DFT results

## Fe3Co4Cu in P4/mmm
MS-B86bl results
electronic density of states near the Fermi level (within about 0.4 eV): 0.562 states/eV per atom
spin polarization P close to the Fermi level: -42.28 %
largest single-site spin moment (m$_{max}$): 2.797 Bohr magnetons

## ZrTiSiGe in Pmm2, 2 + 2 superlattice
PBEsol results
D$_{calc}$: 6.065 g/cm3
average nearest-neighbour interatomic distance: 2.686 angstrom
lattice parameter along the a axis: 3.850 angstrom
b-axis length: 4.489 angstrom
unit cell dimension c: 7.599 angstrom
average distance d$_{avg}$ from Ge to the 12 nearest atoms: 2.879 angstrom

## rhombohedral HfZnO$_{3}$ in No. 161
r2SCAN results
formation energy per atom: -3.0 eV atom⁻¹

## monoclinic Ir$_{4}$WV in No. 13, superlattice with a 2 + 2 repeat
r2SCAN results
electronic density of states near the Fermi level (within about 0.4 eV): 0.859 states/eV per atom

## trigonal AlCo$_{2}$Si$_{2}$ in No. 164
v2-sregTM results
computed energy band gap: 0.0 eV

## chalcopyrite MgSiP$_{2}$
PBEsol+D3(BJ) results
electron effective mass: 0.34 m₀

## monoclinic Cu$_{6}$PtNiCo$_{2}$ in No. 6
r2SCAN results
electronic density of states near the Fermi level (within about 0.4 eV): 0.533 states/eV per atom
spin polarization P close to the Fermi level: -26.97 %
largest single-site spin moment (m$_{max}$): 1.957 Bohr magnetons

## trigonal Ga$_{2}$CuNi$_{3}$Hf$_{2}$ in No. 156
r2SCAN results
formation energy per atom: -0.6 eV atom⁻¹

## cubic CuBa$_{2}$As in No. 225
SevenNet-0 (machine-learned potential) results
ν$_{H}$: 0.357
polycrystalline longitudinal elastic wave velocity v$_{l}$: 2.704 km/s
polycrystalline transverse sound velocity: 1.275 km/s
Debye temperature derived from elastic moduli: 134.8 K

## orthorhombic V$_{4}$Ta$_{2}$TiZrGe$_{4}$ in No. 25, superlattice with a 1 + 1 repeat
MS2 results
electronic density of states near the Fermi level (within about 0.4 eV): 0.472 states/eV per atom

## orthorhombic SnZrGe$_{2}$O$_{8}$ in No. 65, superlattice with a 2 + 2 repeat
PBEsol results
formation energy per atom: -2.1 eV atom⁻¹

## orthorhombic Ti$_{3}$Sb in No. 63
PBEsol results
atomic volume: 17 A^3/atom
expt.: Ti3Sb (Pm-3n): volume = 17.76 Å³/atom (diffraction)

## GaTeSiAs, sheet, two layers, parallel, Te over Si
HSE06+D3 results
computed energy band gap: 1.4 eV

## tetragonal Ni$_{4}$PdCoFe$_{2}$ in No. 123, superlattice with a 1 + 1 repeat
MS1 results
electronic density of states near the Fermi level (within about 0.4 eV): 0.490 states/eV per atom
spin polarization P close to the Fermi level: -41.99 %
largest single-site spin moment (m$_{max}$): 3.131 Bohr magnetons

## orthorhombic Li$_{2}$GeTe$_{3}$ in No. 44
PBEsol results
atomic volume: 30 A^3/atom

## cubic GaCoFe$_{2}$ in No. 216
MS-PBEl results
total magnetic moment per atom: 1.5 μ_B/atom
expt.: GaCoFe2 (L2_1, Fm-3m): saturation moment per atom = 1.27 μB

## orthorhombic GaIr$_{2}$Ge in No. 26, superlattice with a 1 + 1 repeat
PET-OMat-S (machine-learned potential) results
Hill shear modulus: 63.40 GPa
E$_{Hill}$: 169.9 GPa
highest Γ-point phonon frequency of the simulation cell: 266.3 1/cm
ν$_{H}$: 0.340
polycrystalline longitudinal elastic wave velocity v$_{l}$: 4.307 km/s
polycrystalline transverse sound velocity: 2.120 km/s

## monoclinic Mg$_{2}$SrBaO$_{8}$ in No. 5, superlattice with a 2 + 2 repeat
HSE06 results
computed energy band gap: 4.1 eV

## rhombohedral NiCuCoSi$_{3}$ in No. 160
LDA results
remark: doubtful: it includes the strain energy of another functional's geometry
formation energy per atom: -0.3 eV atom⁻¹

## tetragonal Zr$_{2}$Si in No. 129
LDA results
atomic volume: 19 A^3/atom
expt.: Zr2Si (I4/mcm): volume = 19.29 Å³/atom (diffraction)

## Hg2BiSbAs2 in Pm, 1 + 1 superlattice
HSE06 results
computed energy band gap: 0.0 eV

## ScInTe2 in P-3m1, 3 + 3 superlattice
r2SCAN results
formation energy per atom: -0.9 eV atom⁻¹

## trigonal MgCaSrH$_{6}$ in No. 156, superlattice with a 1 + 1 repeat
rSCAN results
remark: doubtful: it includes the strain energy of another functional's geometry
formation energy per atom: -0.5 eV atom⁻¹

## inverse Heusler GaNiFe$_{2}$
TPSS results
formation energy per atom: -0.2 eV atom⁻¹

## Y3Ru2Zn in P4/mmm
WC results
remark: doubtful: the average over energy may be far from the value at the Fermi level itself, and can even change the other way
electronic density of states near the Fermi level (within about 0.4 eV): 0.656 states/eV per atom

## orthorhombic Rh$_{5}$Mn in No. 65
MACE-MPA-0 (machine-learned potential) results
formation energy per atom: -0.1 eV atom⁻¹

## trigonal AlGa$_{2}$BP$_{3}$Sb in No. 156, superlattice with a 1 + 1 repeat
PBEsol results
electronic density of states near the Fermi level (within about 0.4 eV): 0.161 states/eV per atom

## rhombohedral Ni$_{2}$SrGe in No. 166
PBEsol+DMFT results
largest paramagnetic-state d-shell local moment at long times: 0.064 Bohr magnetons
maximum short-time (τ = 0) d-shell moment: 0.943 Bohr magnetons
quasiparticle mass enhancement factor m*/m$_{b}$: 1.255

## SrPt2GeSi in P4/nmm, tetragonal
r2SCAN results
formation energy per atom: -0.9 eV atom⁻¹

## LaAu2Sn2 in P4/nmm
PBEsol results
atomic volume: 24 A^3/atom

## tetragonal NiCoPt$_{4}$ in No. 129
r2SCAN results
total magnetic moment per atom: 0.7 μ_B/atom

## monoclinic VCaSrO$_{3}$ in No. 10, superlattice with a 1 + 1 repeat
PBEsol results
remark: not the ground state
total magnetic moment per atom: 0.5 μ_B/atom